First-principles data

MS2 run on Cu₃AsSe₄ (space group Fmm2, No. 42) finished: density of states within about 0.4 eV of the Fermi level = 0.314 states/eV per atom
hybrid DFT (HSE06) run on wurtzite aluminum arsenide, (10-10) slab, 3.4-Å-thick slab finished: theoretical band gap = 3.25 eV [experiment: bulk AlAs (F-43m): band gap = 2.16 eV (298 K)]
DFT-LDA run on WMo₂CrN₄ (space group P-3m1, No. 164) (remark: without LO-TO splitting) finished: top optical phonon = 628 cm⁻¹
SCAN run on NbMoW (space group P-3m1, No. 164) (remark: doubtful: it includes the strain energy of another functional's geometry) finished: energy of mixing from NbMo2 and NbW2 in the P-3m1 structure = -1.756 meV/atom
MACE-MPA-0 (machine-learned potential) run on InGaS₃ (space group R3c, No. 161), Sᵢ× center, 30-atom supercell, elemental reference states finished: defect formation energy = 1.00 eV
PBE+D3 run on SnCuO₂ (space group P4mm, No. 99), 2D sheet, layer number N = 1 finished: theoretical band gap = 0.00 eV
DFT (PBE) run on TaNbCTe (space group Imm2, No. 44) (remark: without LO-TO splitting) finished: top optical phonon = 459 cm⁻¹
DFT (r2SCAN) run on Ti₂AlN (space group P6₃/mmc, No. 194), Ge(Al) center, 1 of 8 replaced finished: lattice constant a = 2.979 Å, lattice constant c = 13.56 Å, mean distance from the doped site to its 12 nearest neighbours = 2.882 Å, change in volume per atom = -0.532 %
DFT (r2SCAN) run on Co₅Pd (space group Cm, No. 8), V(Co)× center (site 4 of 5), supercell of 36 atoms, under palladium-rich conditions (remark: doubtful: it includes the strain energy of another functional's geometry) finished: defect formation energy = 1.81 eV
RPBE run on 1T-SnSe2 (space group P-3m1), sheet, 2 layers finished: electron affinity = 5.13 eV [experiment: SnSe2 (P-3m1): electron affinity = 5.18 eV (n-type)]
PBE+D3(BJ) run on ZnPS₃ (space group C2/m, No. 12), 2D sheet, layer number N = 1 finished: mean distance to the nearest neighbour = 2.139 Å, height between the outermost atoms = 3.226 Å, lattice constant a = 5.933 Å
DFT (PBE) run on simple cubic Ge (space group Pm-3m), (001) surface, 10.8 Å film finished: surface energy = 0.36 J/m² [experiment: Ge (Fd-3m): surface energy = 1.06 J/m² ({111} implied)]
r2SCAN+rVV10 run on ordered MoS₀.₅Se₁.₅ (space group Pmn2₁, No. 31), 2D sheet, layer number N = 1 (remark: doubtful) finished: electron affinity = 4.25 eV
HSEsol run on MgCdZn₆O₈ (space group Cm, No. 8) finished: theoretical band gap = 2.38 eV
PBE+D3 run on indium(III) bromide (InBr₃), 2D sheet finished: electron affinity = 4.36 eV
PBE+D3(BJ) run on MgCdZn₃S₅ (space group R3m, No. 160) finished: hole mass (harmonic mean over directions) = 0.537 m_e
mBJ run on Sn₂GeN₄ (space group P2₁/m, No. 11) finished: theoretical band gap = 1.75 eV
DFT (PBE) run on Pt₂Ga₃ (space group P-3m1, No. 164), (0001) slab, 10.4-Å-thick slab (remark: doubtful) finished: density of states within about 0.2 eV of the Fermi level = 0.189 states/eV per atom
PBE+D3(BJ) run on W₂Mo₂S₇Se (space group Pm, No. 6) finished: volume = 17.6 Å³ per atom
DFT (PBEsol) run on iron monoboride (FeB) (space group Cmcm, No. 63), Cr(Fe) center, 8.33% Cr substitution finished: density of states within about 0.4 eV of the Fermi level = 0.739 states/eV per atom, spin polarisation near the Fermi level = -38.16 %, net spin moment of the cell = 15.04 μB, largest spin moment on one atom = 1.403 μB
rSCAN run on alpha-silicon nitride, Al(Si) center (site 1 of 2), 1 of 12 replaced (remark: doubtful) finished: net spin moment of the cell = 0.499 μB, largest spin moment on one atom = 0.121 μB
DFT (PBEsol) run on Sn3Ge3H2, sheet, with F for the outermost H finished: work function = 6.69 eV
DFT (PBE) run on BST50 (BaSrTi₂O₆) (space group Fm-3m, No. 225) finished: highest zone-centre vibration of the computed cell = 756.5 cm⁻¹
DFT (r2SCAN) run on Sc3Al (space group P63/mmc) finished: theoretical band gap = 0.00 eV
TPSS run on wurtzite boron phosphide (space group P6₃mc, No. 186), (10-10) slab, 8.3-Å-thick slab (remark: doubtful: it includes the strain energy of another functional's geometry) finished: surface energy = 1.42 J/m²
PET-OMAD-S (machine-learned potential) run on GeSb₂Se₄ (space group R3m, No. 160), As(Se) center (next to 6 Sb), 1 of 16 replaced (remark: doubtful: it includes the strain energy of another functional's geometry) finished: substitution energy = 0.72 eV
DFT (PBEsol) run on NaAgCl₂ (space group P4/mmm, No. 123), (110) slab, 8.3-Å-thick slab finished: ionization potential = 5.05 eV
PET-OMat-S (machine-learned potential) run on Hf₃C₂N (space group I4/mmm, No. 139) finished: volume = 12.2 Å³ per atom
HSE06@PBE run on monoclinic indium monoselenide (space group C2/m, No. 12), 2D sheet, 2 layers thick finished: theoretical smallest direct gap = 2.264 eV [experiment: bulk InSe (rhombohedral, R3m): smallest direct gap = 1.35 eV]
DFT (r2SCAN) run on zirconium(IV) nitride (Zr₃N₄) (space group Fd-3m, No. 227), Al(Zr) center (4-fold site), 16.7% Al substitution finished: net spin moment of the cell = 1 μB, largest spin moment on one atom = 0.117 μB
DFT (PBE) run on Ti₆CN₅ (space group C2/m, No. 12), (010) slab, 9.0-Å-thick slab finished: density of states within about 0.2 eV of the Fermi level = 0.424 states/eV per atom
MACE-MPA-0 (machine-learned potential) run on BeCo (space group Pm-3m, No. 221) finished: volume = 8.7 Å³ per atom [experiment: volume = 8.85 Å³/atom (diffraction)]